DFT-r2SCAN run on Ni₂AlSi₃ (Pn3̄m) finished: average volume per atom = 13.2 A^3/atom
r2SCAN+rVV10 run on AgTa₂S₄ (P6₃/mmc) finished: average volume per atom = 19.7 A^3/atom
r2SCAN+rVV10 run on CaH₃IO₆ (R3) finished: average volume per atom = 11.4 A^3/atom
DFT-r2SCAN run on Pa₂U₂Hf₅P₁₀ (P1̄) finished: average volume per atom = 20.7 A^3/atom
DFT-r2SCAN run on Ac₂SnO (P3₁21) finished: average volume per atom = 33.7 A^3/atom
DFT (LDA) run on AuAl (Pnma) finished: average volume per atom = 16.6 A^3/atom
r2SCAN+rVV10 run on Ag13Te (Cmcm) finished: average volume per atom = 17.9 A^3/atom
DFT-r2SCAN run on Zr(TeO3)2 (P21/c) finished: average volume per atom = 17.3 A^3/atom
DFT-r2SCAN run on Sc₆Hf₂WC₈ (Cm) finished: average volume per atom = 13.3 A^3/atom
DFT-r2SCAN run on PbSb2O6 (P-31m) finished: average volume per atom = 14.7 A^3/atom; vs observed: volume = 14.54 Å³/atom (diffraction)
r2SCAN+rVV10 run on KBa₄C₁₂H₈ (P3̄m1) finished: average volume per atom = 14.9 A^3/atom
r2SCAN+rVV10 run on Sn2SeS3 (R-3m) finished: average volume per atom = 24.1 A^3/atom
HSE06+D3 run on Cs₄AgAlGe₂Se₈ (C2) finished: average volume per atom = 29.8 A^3/atom
DFT-HSE06 run on Na₄Ag₄GaAl₇O₁₆ (P1) finished: average volume per atom = 12.7 A^3/atom
DFT-r2SCAN run on Y₄Th₃RuGe₂Si₁₀ (Pm) finished: average volume per atom = 20.4 A^3/atom
DFT-r2SCAN run on BaSrPtGaO₂ (P4/nmm) finished: average volume per atom = 19.1 A^3/atom